Within r2SCAN meta-GGA, gaspéite (nickel carbonate) is found to have an E_form of -1.4 eV/atom. In experiments on it, the formation enthalpy is -689.1 kJ/mol (single crystal, 298 K).
C40 VSi2 (P6422) was studied in revPBE+D3, where its longitudinal elastic wave velocity equals 9.36 km s⁻¹, its shear-wave speed equals 5.91 km s⁻¹ and its Debye temperature T_D equals 846 K. When it is measured, the longitudinal speed of sound is 8.757 km/s (ultrasonic), the transverse speed of sound is 5.535 km/s (ultrasonic) and the Debye temperature is 660 K (calorimetric, low-temperature specific heat).
Within HSE06+D3, Pb5(PO4)3Cl (lead chlorophosphate) (P63/m) is found to have an E_form of -2.0 eV/atom.
Within DFT (PBEsol), delta-AsNaSe2 is found to have a length of lattice vector a of 5.742 angstrom, a b lattice parameter of 24.208 angstrom and a lattice parameter c of 11.761 angstrom. As measured, it has a = 5.83, b = 24.27, c = 11.82 Å (diffraction, on the paper's own axes).
Within r2SCAN, under hydrostatic pressure, geikielite (magnesium titanate) is found to have a K_0 of 179 GPa. Measurements on it find a bulk modulus of 161 GPa (single crystal, high-pressure single-crystal X-ray diffraction).
Within r2SCAN+D4, Bi4O3(BO3)2 (P21/c) is found to have an ε_s of 40.
gupeiite (triiron silicide) was studied in revPBE, where its single-crystal elastic constant C33 equals 270 GPa, its single-crystal elastic constant C44 equals 140 GPa and its single-crystal elastic constant C66 equals 140 GPa. In experiments on it, the C44 is 135 GPa (single crystal, 293 K, ultrasonic).
body-centered cubic silver phosphate was studied in SCAN, where its E_form equals -1.2 eV/atom. Experiment gives it a formation enthalpy of -1.2804 eV/atom.
Within r2SCAN+D3, ZnCr2O4 (zinc chromite) (Fd-3m) is found to have a K_0 of 204 GPa. Measurements on ZnCr2O4 (Fd-3m) find a bulk modulus of 183.1 GPa (spinel).
Within HSEsol, GaY (Cmcm) is found to have an atomic volume of 23 Å³/atom. In the lab, GaY (Cmcm) shows a volume of 23.79 Å³/atom (diffraction).
SrGa2S4 (strontium thiogallate) (Fddd) was studied in r2SCAN0, where its ε_s equals 8. Experimentally, SrGa2S4 (Fddd) has a static permittivity of 14 (orthorhombic).
CGeV2 MAX phase was studied in vdW-DF2, where its G (polycrystalline average) equals 77.1 GPa, its isotropic Young's modulus equals 196 GPa, its Poisson's ratio (polycrystalline average) equals 0.272, its single-crystal elastic constant C11 equals 225 GPa, its single-crystal elastic constant C12 equals 87.3 GPa and its single-crystal elastic constant C13 equals 112 GPa.